TiNbS4 in No. 187 by GFN1-xTB (tight binding) → V/N 16 A^3/atom
WZ gallium arsenide by GFN1-xTB (tight binding) → V/N 24 A^3/atom [experiment: GaAs (F-43m): volume = 22.59 Å³/atom (diffraction)]